First-principles data

We ran GGA-PBEsol on tetragonal Li2CrF6 (P42/mnm) (+0.5% uniaxial strain along [001]) and found that its average volume per atom is 10.3 Å3/atom. Measurements on unstrained Li2CrF6 (P21/c) find a volume of 10.38 Å³/atom (diffraction).